Computed values

With r2SCAN, we obtain for Sc$_4$CuYS$_8$ [No. 160] (remark: without LO-TO splitting) a maximum zone-center phonon frequency (no LO-TO splitting) of 373 cm^-1.
Calculations on orthorhombic CsClO$_4$ with r2SCAN (remark: without LO-TO splitting) yield a maximum zone-center phonon frequency (no LO-TO splitting) of 1180 cm^-1.
With r2SCAN, we obtain for Gd$_5$As$_2$O$_{10}$I [No. 12] (remark: without LO-TO splitting) a maximum zone-center phonon frequency (no LO-TO splitting) of 771 cm^-1.
With r2SCAN, we obtain for BiNi$_2$Y$_5$ [No. 140] (remark: without LO-TO splitting) a maximum zone-center phonon frequency (no LO-TO splitting) of 166 cm^-1.
With PBEsol+U, we obtain for Nb$_3$CaO$_8$ [No. 8] (remark: without LO-TO splitting) a maximum zone-center phonon frequency (no LO-TO splitting) of 909 cm^-1.
Calculations on Cr$_2$NiCuO$_8$ [No. 12] with r2SCAN+U (remark: has imaginary modes; without LO-TO splitting) yield a maximum zone-center phonon frequency (no LO-TO splitting) of 976 cm^-1.
With r2SCAN, we obtain for Ta$_2$CaO$_6$ [No. 162] (remark: has imaginary modes; without LO-TO splitting) a maximum zone-center phonon frequency (no LO-TO splitting) of 761 cm^-1.
With r2SCAN, we obtain for LaAsS [No. 62] (remark: without LO-TO splitting) a maximum zone-center phonon frequency (no LO-TO splitting) of 262 cm^-1.
With r2SCAN, we obtain for PrRhO3 [Pnma] (remark: without LO-TO splitting) a maximum zone-center phonon frequency (no LO-TO splitting) of 613 cm^-1.
Calculations on Bi$_3$Ba$_4$NaO$_{12}$ [No. 229] with r2SCAN (remark: has imaginary modes; without LO-TO splitting) yield a maximum zone-center phonon frequency (no LO-TO splitting) of 682 cm^-1.
With r2SCAN+rVV10, we obtain for InBr3 [C2/m] (remark: without LO-TO splitting) a maximum zone-center phonon frequency (no LO-TO splitting) of 206 cm^-1.
When Ce(HCO2)3 (R3m) is measured, the highest zone-centre phonon is 2910 cm⁻¹ (nanostructure, FT-IR absorption). Calculations on Ce(HCO$_2$)$_3$ [No. 160] with r2SCAN+U (remark: without LO-TO splitting) yield a maximum zone-center phonon frequency (no LO-TO splitting) of 3028 cm^-1.